GaGeMn2 (I4mm); PBEsol; lowest optical-branch frequency at the BZ center (negative for an imaginary mode) 105.7 cm^-1
InGa2AlP3Sb (Cm); HISS; theoretical energy band gap 1.3 eV
wurtzite zinc(II) oxide (P6_3mc), +0.5% [1-100] uniaxial strain; PBEsol; average volume per atom 12 Å^3/atom; vs measured: unstrained ZnO (P63mc): volume = 11.90 Å³/atom (298 K, diffraction)
ZrNb2C2 (Immm); PBEsol (remark: without LO-TO splitting); highest phonon wavenumber at q = 0 (without LO–TO splitting) 626 cm^-1
Bi3SbSe6 (R3m); HSE06+D3(BJ); me* 0.13 mₑ
Ga4AlN4Sb (Imm2); r2SCAN; ρ_calc 5.943 g/cm3; mean NN distance 2.025 Å; cell length a 3.172 Å; b-axis length 17.70 Å; cell length c 4.813 Å; average distance between N and its 4 nearest neighbours 1.976 Å
CuIr (R-3m); PBEsol (remark: without LO-TO splitting); highest phonon wavenumber at q = 0 (without LO–TO splitting) 265 cm^-1
ZrRh2Cu (Fm-3m); optB86b-vdW; ΔHf -0.5 eV/atom
FeMn3Rh2 (P4/mmm); PBEsol (remark: without LO-TO splitting); highest phonon wavenumber at q = 0 (without LO–TO splitting) 288 cm^-1
Cu2ZnSnSe4 (copper zinc tin selenide) (I-42m), -1.6% [110] uniaxial strain; r2SCAN; strain-induced change in total energy 1.384 meV atom⁻¹; uniaxial stress σ (positive in tension) -1.213 GPa
AuLa2LiO2Se2 (P-4m2), +2.4% equibiaxial strain in (001), other strain components zero; PBEsol (remark: doubtful); static relative permittivity 28
RuCuP (F-43m); PET-OMAD-S (machine-learned potential); bulk elastic modulus 201 GPa
Br6Li2RbSb (R-3), +0.8% biaxial strain parallel to (0001); HSE06 (remark: without LO-TO splitting); highest phonon wavenumber at q = 0 (without LO–TO splitting) 252 cm^-1
AgCuZn (P3m1); PBEsol; DOS within ~0.2 eV of EF 0.264 states/eV per atom; mean Fermi velocity ⟨vF⟩ 11.03 10⁵ m/s; polycrystalline shear modulus in the Voigt-Reuss-Hill approximation 38.00 GPa; E_VRH 103.5 GPa; C11 186.9 GPa; C12 95.84 GPa
Al3Nb2Ru (R-3m); LDA; average volume per atom 15 Å^3/atom
AgIr2Sc3 (Cmmm); MACE-MPA-0 (machine-learned potential); ΔHf -0.8 eV/atom
RbS4TlY2 (P-6m2); LDA; lowest optical-branch frequency at the BZ center (negative for an imaginary mode) 45.31 cm^-1
AsCo4Ge3La2 (Amm2); PBEsol (remark: without LO-TO splitting); highest phonon wavenumber at q = 0 (without LO–TO splitting) 279 cm^-1
ZnSeF (C2), +2.4% biaxial strain in the (001) plane; PBEsol (remark: without LO-TO splitting); highest phonon wavenumber at q = 0 (without LO–TO splitting) 496 cm^-1
AlNi2Pd (P4/mmm), -1.5% [001] uniaxial strain; LDA; magnetic moment 0.1 Bohr magnetons per atom
CsKH2 (R3m), on the lattice of RbKH2; DD-r2SCANH; theoretical energy band gap 5.2 eV
Al2As3In2N (Cm); r2SCAN; average volume per atom 22 Å^3/atom
IrAl4 (R-3m); r2SCAN; lowest optical-branch frequency at the BZ center (negative for an imaginary mode) 92.01 cm^-1
GeRhTa (F-43m); PET-OMat-S (machine-learned potential) (remark: without LO-TO splitting); highest phonon wavenumber at q = 0 (without LO–TO splitting) 227 cm^-1